{"formula": "Zr2Si", "sg": "I4/mcm", "xc": "GGA-PBEsol", "atomic volume [Å³ per atom]": 18.8, "observed": "volume = 19.29 Å³/atom (diffraction)"}